Computed values

Compound & Space group & Functional & Volume [Å³ per atom] & lab value \\
\hline
hcp Ru & P63/mmc & r²SCAN, at 300 K with vibrations & 13.6 & volume = 13.57 Å³/atom (diffraction) \\
TiOBr & Pmmn & revPBE & 24.8 & volume = 18.77 Å³/atom (diffraction) \\
YAH (YAlO3) & - & BEEF-vdW & 12.1 & volume = 12.34 Å³/atom (diffraction) \\
A15 Nb3Pb & Pm-3n & MACE-MPA-0 (a learned potential that was trained on PBE), at its own relaxed structure and not DFT's & 19.4 & volume = 18.30 Å³/atom (diffraction) \\
EuBiW2O9 & Pnma & BLYP & 15.2 & volume = 13.99 Å³/atom (293 K, diffraction) \\
M-type hexaferrite BaFe12O19 & - & revPBE & 11.2 & volume = 10.55 Å³/atom (diffraction) \\
AgTaO3 & R3c & SCAN & 12.0 & volume = 12.10 Å³/atom (diffraction) \\
VAu2 & Cmcm & vdW-DF3-opt2 & 16.3 & volume = 15.93 Å³/atom (diffraction) \\